| Crystal | Symmetry | System | Theory | Computed VBM–CBM gap [eV] | lab value |
|---|---|---|---|---|---|
| BW$_{2}$ | I4/mcm, tetragonal | - | r2SCAN | 0.00 | band gap = 0 eV (a metal, no gap) |
| GeO2 | I41/amd | - | GW (G0W0 from PBE) | 4.56 | GeO2 (rutile, P42/mnm): band gap = 4.6 eV (single crystal, spectroscopic ellipsometry) |
| AgAuGeO$_{2}$ | C2/c, monoclinic | - | WC | 0.92 | - |
| C$_{2}$Hf$_{4}$SeTe | R3m, rhombohedral | 1/1 superlattice | r2SCAN+SOC | 0.00 | - |
| Cu$_{4}$La$_{2}$NiPt | Pm, monoclinic | 1/1 superlattice | HSE06 | 0.00 | - |
| Mo2RuPtSi2 | #26 | 1/1 superlattice | HISS | 0.00 | - |
| LiIr2Sn2 | Pmmn | - | PBEsol | 0.00 | - |
| LaYN2 | P4/mmm | 3 + 3 superlattice | optB88-vdW | 0.00 | - |
| SSeTi$_{2}$ | P$\bar{6}$m2, hexagonal | 1/1 superlattice | PBEsol | 0.00 | - |
| alpha-SiZr | Pnma, orthorhombic | - | SCAN | 0.00 | band gap = 0 eV (B27, metallic, no gap) |
| AlFe$_{4}$GaTi$_{2}$ | Pmma, orthorhombic | 2/2 superlattice | PBEsol | 0.00 | - |
| AgBr$_{2}$K | Pmmm, orthorhombic | 3/3 superlattice | LDA | 1.39 | - |
| Zr4CoRh | P4/nmm | 2 + 2 superlattice | PBEsol+DMFT | 0.00 | - |
| AuGeSiTi | P4/nmm, tetragonal | - | LDA | 0.00 | - |
| NiPtSc$_{3}$Ti | Pmma, orthorhombic | 2/2 superlattice | TM | 0.00 | - |
| Rb2CuAuC4 | P4/mmm | 3 + 3 superlattice | HSE06 | 2.94 | - |
| FI$_{2}$La | - | 2D sheet, bilayer, 180° twist, I on top of La | HSE12 | 4.13 | - |
| Ge$_{4}$La$_{2}$NiPt | Amm2, orthorhombic | 1/1 superlattice | PBEsol | 0.00 | - |
| Ag$_{2}$HfPd$_{2}$Rh$_{2}$Zr | Pmmm, orthorhombic | 2/2 superlattice | PBEsol | 0.00 | - |
| Ti2Al3Pt3 | R-3m | 1 + 1 superlattice | HSE06 | 0.00 | - |
| Sr2Pd4ZnGe3 | P-4m2 | - | HSE06 | 0.00 | - |
| Al$_{3}$Fe$_{4}$Si | P4/mmm, tetragonal | - | LDA | 0.00 | - |
| Ag$_{3}$Al$_{2}$Cu$_{3}$ | Pmm2, orthorhombic | 1/1 superlattice | HSE06 | 0.00 | - |
| As$_{2}$HgP$_{2}$Zn | R3m, rhombohedral | 2/2 superlattice | WC | 0.00 | - |